First-principles data

Crystal; Space group; Theory; Remark; Result; lab value
MnGeN2; P3m1; DFT (PBEsol); "not the ground state; doubtful: it includes the strain energy of another functional's geometry"; E_f 0.0 eV/atom; -
VMoO5; I4mm; PET-OMAD-S (machine-learned potential); -; volume 16 A^3/atom; VMoO5 (P4/n): volume = 13.30 Å³/atom (diffraction)